Calculated properties

With r²SCAN, we obtain for TaIr2Cu [I4/mmm, no. 139] a resistivity at 300 K of 11.6 μΩ cm.
Calculations on MgLaAgSi2 [I-4m2] with WC yield a density of states within about 0.2 eV of the Fermi level of 0.487 states/eV per atom.
Calculations on Ga3AsSb2 [P-3m1, no. 164] (cell parameters taken from In3AsSb2) with OFR2 yield a calculated band gap of 0.00 eV.
With HSE06, we obtain for MgZn4Se2Te3 [I-4m2] a mean electron mass of 0.13 electron masses.
With r²SCAN, we obtain for ordered Cs0.5K0.5TlO [Cm, no. 8] an energy of formation of -1.08 eV per atom.
With HSE06, we obtain for TiV2SiC4 [P3m1, no. 156] a bulk modulus of 212 GPa.
Experiment gives Co2As2O7 (P-1) at ambient pressure a volume of 11.81 Å³/atom (295 K, diffraction). Calculations on thortveitite-type Co2As2O7 (under an applied pressure of 10 GPa) with HISS yield a volume of 11.0 Å³ per atom.
Calculations on ordered K0.5Na0.5AgC2N2 [P2/m, no. 10] with GAM yield an energy of formation of 0.03 eV per atom.
Calculations on PtSnSeS2 [C2/m, no. 12] with rVV10 yield a lowest optical phonon at the zone centre (negative if imaginary) of 26.03 cm⁻¹.
With rev-vdW-DF2, we obtain for MnFe2Al3 [P4/mmm, no. 123] a volume of 12.0 Å³ per atom.
With PBEsol+D3(BJ), we obtain for ordered Mg0.25Cd0.25Zn0.5S [P-42m, no. 111] a calculated smallest direct gap of 2.076 eV.
With HSE06, we obtain for WC-type HfS a density of states within about 0.2 eV of the Fermi level of 0.047 states/eV per atom.
Calculations on Sc2PbHfO6 [R3, no. 146] with HSE06 yield a volume of 13.0 Å³ per atom.
Calculations on LaPdIn2Si [Imm2, no. 44] with PBEsol yield a lowest optical phonon at the zone centre (negative if imaginary) of 37.07 cm⁻¹.
Calculations on NiAlP [F-43m, no. 216] with MS2 yield a density of states within about 0.2 eV of the Fermi level of 0.167 states/eV per atom and a mean Fermi velocity of 4.481 10⁵ m/s.
Calculations on Fe2IrZn [P4/mmm, no. 123] with r²SCAN yield a lattice constant a of 3.664 Å, a lattice constant c of 3.873 Å, a density of 11.80 g/cm³ and a mean distance to the nearest neighbour of 2.591 Å.